DFT-PBEsol run on TiNb2N in P4/nmm, on the lattice of HfNb2N finished: lowest zone-center optical phonon frequency (negative if imaginary) = 78.18 cm⁻¹
r²SCAN+rVV10 run on tetragonal intermetallic TaNbCo6Al4 in I4/mmm, #139, biaxially strained by -2.25% in the (001) plane finished: mean atomic volume = 11.7 Å3/atom
DFT-PBEsol run on monoclinic scandium indium gallium nitride Sc2InGaN4 in P2/m, #10, biaxially strained by +0.8% in the (001) plane finished: mean atomic volume = 11.2 Å3/atom
DFT-r2SCAN run on AlB3P3As in Pm finished: CBM effective mass = 0.35 mₑ
PET-MAD-S 1.6 (machine-learned potential) run on tetragonal potassium nitride KN3 in P4/mmm, #123 finished: mean atomic volume = 17.3 Å3/atom; vs lab value: KN3 (I4/mcm): volume = 16.62 Å³/atom (diffraction)
DFT-r2SCAN run on monoclinic intermetallic Ta5Cr in C2/m, #12, ε_[001] = +2%, uniaxial finished: lattice parameter a = 10.25 Å, lattice parameter b = 3.177 Å, c lattice constant = 6.658 Å, density = 15.48 g/cm³, mean nearest-neighbor separation = 2.728 Å, minimum first-shell coordination distance d_min of Ta = 2.688 Å
TASK run on tetragonal gallium aluminum antimonide GaAl4Sb5 in I-4m2, #119 finished: hole eff. mass (directional harmonic avg.) = 0.199 mₑ
LDA+U run on tetragonal rubidium zinc chloride Rb2ZnCl4 in I4/mmm, #139 (remark: doubtful) finished: hole eff. mass (directional harmonic avg.) = 1.762 mₑ
PBEsol+U run on rhombohedral MgZn4SeTe4 in R3m, #160, at 1 GPa finished: computed E_g (direct) = 1.000 eV
DFT-r2SCAN run on epsilon-Ag3Sn in Pmmn, +2% biaxial strain in the (001) plane, other dimensions held finished: DOS near E_F (about ±0.2 eV) = 0.251 states/eV per atom, energy relative to the unstrained structure = 8.591 meV atom⁻¹, mean in-plane stress σ_∥ (positive = tensile) = 3.407 GPa
r²SCAN+rVV10 run on rhombohedral tin selenide Sn2Se3 in R-3m, #166 finished: lowest zone-center optical phonon frequency (negative if imaginary) = 45.73 cm⁻¹
DFT-PBEsol run on B2 AuMg in Pm-3m, #221, biaxially strained by +2.25% in the (001) plane finished: DOS near E_F (about ±0.2 eV) = 0.282 states/eV per atom, avg. Fermi velocity v_F = 13.41 10⁵ m/s, energy relative to the unstrained structure = 3.119 meV atom⁻¹, mean in-plane stress σ_∥ (positive = tensile) = 1.609 GPa